PBE gives Ta2SiGe in Pmm2 a density of 11.56 g/cm³, a mean distance to the nearest neighbour of 2.694 Å, a lattice constant a of 2.963 Å, a lattice constant b of 4.069 Å, a lattice constant c of 5.511 Å and a mean distance from Ta to its 6 nearest neighbours of 2.701 Å.

PBE predicts that InGaPAs in Pm (periodic 1/1 multilayer) has a density of 4.822 g/cm³, a mean distance to the nearest neighbour of 2.478 Å, a lattice constant a of 5.871 Å, a lattice constant b of 4.125 Å, a lattice constant c of 8.260 Å and a β of the conventional cell of 90.01 °.

PBE gives TiWO4 in Cmmm (periodic 1/1 multilayer) a density of 7.379 g/cm³, a mean distance to the nearest neighbour of 1.991 Å, a lattice constant a of 6.685 Å, a lattice constant b of 6.925 Å, a lattice constant c of 2.875 Å and a mean distance from Ti to its 6 nearest neighbours of 1.998 Å.

rev-vdW-DF2 gives MoVSe4 in P-6m2 a density of 6.319 g/cm³, a mean distance to the nearest neighbour of 2.516 Å, a lattice constant a of 3.311 Å, a lattice constant c of 12.81 Å and a mean distance from Se to its 3 nearest neighbours of 2.516 Å.

PBEsol predicts that Pb2CSi in R3m has a density of 7.925 g/cm³, a mean distance to the nearest neighbour of 2.393 Å, a lattice constant a of 4.021 Å, a lattice constant c of 20.40 Å and a mean distance from Si to its 4 nearest neighbours of 2.621 Å.

PBEsol gives Cs2WBr3Cl3 in R-3m (periodic 2/2 multilayer) a density of 4.743 g/cm³, a mean distance to the nearest neighbour of 2.699 Å, a lattice constant a of 7.351 Å, a lattice constant c of 35.71 Å, a mean distance from Cl to its nearest neighbour of 2.364 Å and a mean distance from Br to its nearest neighbour of 2.517 Å.

Experimentally, GaAs (F-43m) has a density of 5.32 g/cm³ (semi-insulating) and a = 5.653 Å (zincblende, 300 K). PBE predicts that zinc-blende GaAs in F-43m has a density of 5.008 g/cm³, a mean distance to the nearest neighbour of 2.497 Å, a lattice constant a of 5.768 Å and a mean distance from As to its 4 nearest neighbours of 2.497 Å.

LDA gives FeCoPdPtB4 in P1 (periodic 2/2 multilayer) a density of 10.77 g/cm³, a mean distance to the nearest neighbour of 1.954 Å, a lattice constant a of 3.885 Å, a lattice constant b of 6.021 Å, a lattice constant c of 6.057 Å and a mean distance from Pt to its 4 nearest neighbours of 2.210 Å.

PBE gives CdAlGaS4 in I-4 (1 + 1 superlattice) a density of 3.424 g/cm³, a mean distance to the nearest neighbour of 2.322 Å, a lattice constant a of 5.647 Å, a lattice constant c of 10.26 Å, a mean distance from Ga to its 4 nearest neighbours of 2.312 Å and a mean distance from Al to its 4 nearest neighbours of 2.274 Å.

PBEsol predicts that CoNiGeSi in Pm has a density of 7.403 g/cm³, a mean distance to the nearest neighbour of 2.280 Å, a lattice constant a of 5.240 Å, a lattice constant b of 3.212 Å, a lattice constant c of 5.820 Å and a β of the conventional cell of 90.05 °.

PBE predicts that TaMoAs2 in P21/m has a density of 10.28 g/cm³, a mean distance to the nearest neighbour of 2.554 Å, a lattice constant a of 6.114 Å, a lattice constant b of 3.454 Å, a lattice constant c of 6.529 Å and a β of the conventional cell of 90.64 °.

PBEsol gives Zr2Sn2S4SeTe3 in Pm (periodic 2/2 multilayer) a density of 5.236 g/cm³, a mean distance to the nearest neighbour of 2.648 Å, a lattice constant a of 7.308 Å, a lattice constant b of 8.083 Å, a lattice constant c of 10.84 Å and a β of the conventional cell of 90.51 °.

r²SCAN gives ZrTiSiGe in Pm a density of 5.923 g/cm³, a mean distance to the nearest neighbour of 2.583 Å, a lattice constant a of 5.218 Å, a lattice constant b of 3.763 Å, a lattice constant c of 6.847 Å and a β of the conventional cell of 90.23 °.

r²SCAN predicts that CaBrCl in F-43m (periodic 1/1 multilayer) has a density of 3.106 g/cm³, a mean distance to the nearest neighbour of 2.999 Å, a lattice constant a of 6.927 Å, a mean distance from Cl to its 4 nearest neighbours of 2.999 Å and a mean distance from Br to its 4 nearest neighbours of 2.999 Å.

When TiSeTe (CdI2 type, P-3m1) is measured, the density is 5.79 g/cm³ (X-ray diffraction). PBEsol gives TiSeTe in P3m1 a density of 6.044 g/cm³, a mean distance to the nearest neighbour of 2.600 Å, a lattice constant a of 3.573 Å, a lattice constant c of 6.324 Å and a mean distance from Ti to its 6 nearest neighbours of 2.642 Å.

PBEsol gives HfZrC2 in C2/m a density of 9.773 g/cm³, a mean distance to the nearest neighbour of 2.314 Å, a lattice constant a of 10.88 Å, a lattice constant b of 3.280 Å, a lattice constant c of 5.681 Å and a β of the conventional cell of 100.0 °.

r²SCAN predicts that ZrSnS3Te in P21 (4 + 4 superlattice) has a density of 3.630 g/cm³, a mean distance to the nearest neighbour of 2.471 Å, a lattice constant a of 6.230 Å, a lattice constant b of 6.013 Å, a lattice constant c of 21.22 Å and a β of the conventional cell of 93.26 °.

PBEsol gives TaNbAsP in Imm2 (periodic 1/1 multilayer) a density of 9.681 g/cm³, a mean distance to the nearest neighbour of 2.538 Å, a lattice constant a of 3.346 Å, a lattice constant b of 3.404 Å, a lattice constant c of 11.44 Å and a mean distance from Nb to its 6 nearest neighbours of 2.560 Å.

PBE predicts that InBN2 in P3m1 has a density of 5.976 g/cm³, a mean distance to the nearest neighbour of 1.712 Å, a lattice constant a of 3.075 Å, a lattice constant c of 5.214 Å and a mean distance from B to its 4 nearest neighbours of 1.757 Å.

PBEsol predicts that VCr in P4/nmm (periodic 2/2 multilayer) has a density of 7.163 g/cm³, a mean distance to the nearest neighbour of 2.473 Å, a lattice constant a of 2.867 Å, a lattice constant c of 5.805 Å, a mean distance from V to its 8 nearest neighbours of 2.514 Å and a mean distance from Cr to its 8 nearest neighbours of 2.473 Å.

In experiments on Ag (Fm-3m), the density is 10.492 g/cm³ (293 K, annealed) and a = 4.085 Å (fcc). PBEsol gives Ag in Fm-3m a density of 10.77 g/cm³, a lattice constant a of 4.052 Å and a mean distance from Ag to its 12 nearest neighbours of 2.865 Å.

PBEsol predicts that Ni3Sn2Sb2 in Cm has a density of 8.769 g/cm³, a mean distance to the nearest neighbour of 2.569 Å, a lattice constant a of 12.12 Å, a lattice constant b of 4.031 Å, a lattice constant c of 5.245 Å and a β of the conventional cell of 103.9 °.

When GeO2 (tetragonal, P42/mnm) is measured, the density is 6.239 g/cm³ (298 K). r²SCAN predicts that ideal beta-cristobalite GeO2 in Fd-3m has a density of 2.788 g/cm³, a mean distance to the nearest neighbour of 1.717 Å, a lattice constant a of 7.929 Å and a mean distance from Ge to its 4 nearest neighbours of 1.717 Å.

In experiments on HfSi (Pnma), the density is 10.27 g/cm³ (FeB type) and a = 6.889, b = 3.772, c = 5.223 Å (diffraction, on the paper's own axes). r²SCAN predicts that FeB-type HfSi has a density of 10.16 g/cm³, a mean distance to the nearest neighbour of 2.576 Å, a lattice constant a of 6.860 Å, a lattice constant b of 3.771 Å, a lattice constant c of 5.222 Å and a mean distance from Hf to its 7 nearest neighbours of 2.744 Å.